Calculated properties

When the cesium lithium magnesium oxide CsLiMgO2 [C2/m] is calculated with HISS, the volume per atom is 15.1 Å^3/atom.
We ran HSE06 hybrid DFT on ordered Ga0.25Al0.75N [C2/m] (-1.5% equibiaxial strain in (001), other strain components zero) and found that its theoretical band-gap energy is 4.80 eV. Measurements on Ga0.25Al0.75N (alloy, wurtzite, P63mc) find a band gap of 5.25 eV (film, 300 K, deep-UV photoluminescence).
We ran r2SCAN meta-GGA on ordered Sn0.875Si0.125 [I-42m] and found that its volume per atom is 26.2 Å^3/atom.
When BaSrZn2SiGe [P3m1] is calculated with PET-MAD-S 1.6 (machine-learned potential), the bulk modulus B is 50 GPa.
We ran HISS on the Fe-Co-Ni compound FeCoNi2 [P4/mmm] (+2% (001) biaxial strain) (remark: doubtful: it relaxed to a cell whose proportions differ from the given one's by over 8%) and found that its mean density of states in a window of roughly ±0.2 eV centred on EF is 0.340 states/eV per atom, its spin polarisation in the vicinity of the Fermi level is -39.60 %, its highest spin moment of any atom is 3.604 μ_B, its elastic strain energy is 68.86 meV atom⁻¹ and its direction-averaged in-plane stress σip (positive for tension) is 0.829 GPa.
We ran r2SCAN meta-GGA on LiLu2O3H [Immm] and found that its volume per atom is 9.7 Å^3/atom.
When the Hf-Nb-Ag compound HfNbAg [P4/nmm] is calculated with MACE-MPA-0 (machine-learned potential), the E_form is -0.09 eV per atom.
We ran DFT (PBEsol) on the cesium potassium lithium antimonide CsKLiSb [R3m] and found that its lowest optical-branch frequency at the BZ center (negative for an imaginary mode) is 59.58 cm⁻¹, its average lattice thermal conductivity at 300 K is 0.667 W/m·K, its κL (⊥ c, 300 K) is 0.867 W/m·K, its c-axis lattice thermal conductivity at 300 K is 0.265 W/m·K and its average κL at 300 K (isotopically pure) is 0.669 W/m·K.
We ran rMS-RPBEl on the strontium gold phosphide Sr2AuP [R-3m] and found that its me* is 0.29 m0.
We ran HSE06 hybrid DFT on the zinc silicide Zn2Si [Fm-3m] and found that its second-order elastic constant C44 is 42.21 GPa, its ν (Hill average) is 0.306, its longitudinal sound velocity vl (polycrystalline) is 4.869 km/s, its S-wave velocity of the polycrystalline material is 2.575 km/s and its Debye temperature from elastic constants is 332.0 K.
We ran HSE03 on MgCdSeS [Pmm2] (-1.5% biaxial strain in the (001) plane) and found that its lowest optical-branch frequency at the BZ center (negative for an imaginary mode) is 33.53 cm⁻¹.
We ran PET-OMAD-S (machine-learned potential) on the yttrium lanthanum aluminum silicide YLaAl2Si2 [P-3m1] and found that its bulk modulus B is 79 GPa.
We ran OFR2 on Zn4S3Te [Amm2] and found that its E_form is -0.75 eV per atom.
When InAl3AsBi3 [Amm2] is calculated with MGGAC, the hole effective mass (harmonic mean over directions) is 0.125 m0.
When the lithium aluminum iridium oxide Li2AlIrO4 [P2/m] (+2% equibiaxial strain in (100), other strain components zero) is calculated with DSH, the theoretical band-gap energy is 4.92 eV.
When the Ta-Ru-Co compound TaRuCo [P63/mmc] (+3% [0001] uniaxial strain) is calculated with r2SCAN meta-GGA, the mean density of states in a window of roughly ±0.2 eV centred on EF is 0.595 states/eV per atom, the elastic strain energy is 14.06 meV atom⁻¹ and the σ (uniaxial, tension positive) is 10.78 GPa.
We ran PET-OMAD-S (machine-learned potential) on HfSi5C6 [R3] and found that its E_form is -0.16 eV per atom.
We ran HSE06 hybrid DFT on RuSbAs [Pmn21] (remark: without LO-TO splitting) and found that its highest-frequency Γ mode without LO–TO splitting is 287 cm⁻¹.
We ran r2SCAN meta-GGA on NaRbTe [F-43m] and found that its E_form is -1.07 eV per atom.
We ran SCAN0 on the scandium indium aluminum nitride Sc2InAl3N6 [P-3m1] (+1.6% equibiaxial strain in (0001), other strain components zero) and found that its theoretical band-gap energy is 3.42 eV.
When the calcium zinc silicide Ca2ZnSi [Amm2] is calculated with DFT (PBEsol), the mean density of states in a window of roughly ±0.2 eV centred on EF is 0.506 states/eV per atom, the average vF is 3.555 10⁵ m/s, the G_VRH is 29.22 GPa, the Hill-averaged Young's modulus is 71.92 GPa, the ħω_p (directional average) is 2.757 eV and the ⟨ρλ⟩ (orientational average) is 27.64 10⁻¹⁶ Ω m².
We ran r2SCAN meta-GGA on the Ti-Nb-Co compound Ti4NbCo5 [P4/mmm] and found that its magnetic moment is 0.45 μB/atom.
When Al6As5Sb [C222] (external pressure of 3 GPa) is calculated with r2SCAN meta-GGA, the longest As bond length in the first coordination shell is 2.449 angstrom and the dilatation ΔV/V is -3.764 %.
When the copper gallium telluride CuGa5Te8 [P-42m] is calculated with DFT (PBEsol), the theoretical smallest direct gap is 0.192 eV.
When the Ta-Fe-Ni-Al compound TaFeNiAl [F-43m] (at the lattice parameters of TaFeIrAl) is calculated with revTPSS, the magnetic moment is 0.46 μB/atom.
When GaAlAs2 [P3m1] (+1.5% biaxial strain in the (0001) plane, other dimensions held) is calculated with DD-RSH-CAM, the theoretical smallest direct gap is 1.359 eV.
We ran r2SCAN meta-GGA on LaAgO2 [P63/mmc] and found that its volume per atom is 19.4 Å^3/atom.
When BaSeWO6 [P3] is calculated with DFT (PBEsol) (remark: doubtful), the me* is 2.66 m0.
When NaAlSnTeSe3 [P1] is calculated with DFT-LDA, the hole effective mass (harmonic mean over directions) is 1.261 m0 and the formation energy referenced to the I-4 phases of NaAlSnSe4 and NaAlSnTe4 is 2.070 meV atom⁻¹.
We ran r2SCAN meta-GGA on 2H-AuAlO2 and found that its crystal density is 9.549 g/cc, its mean nearest-neighbor separation is 1.969 angstrom, its unit cell dimension a is 2.900 angstrom, its c lattice constant is 12.23 angstrom and its mean Au-site bond distance (CN = 2) is 2.115 angstrom.
When rhenium diboride [R-3m] (+1.6% (10-10) biaxial strain) is calculated with DFT (PBEsol) (remark: without LO-TO splitting), the highest-frequency Γ mode without LO–TO splitting is 861 cm⁻¹.
When wurtzite magnesium oxide is calculated with r2SCANh, the theoretical band-gap energy is 5.05 eV. Measurements on MgO (Fm-3m) find a band gap of 7.7 eV (direct, optical).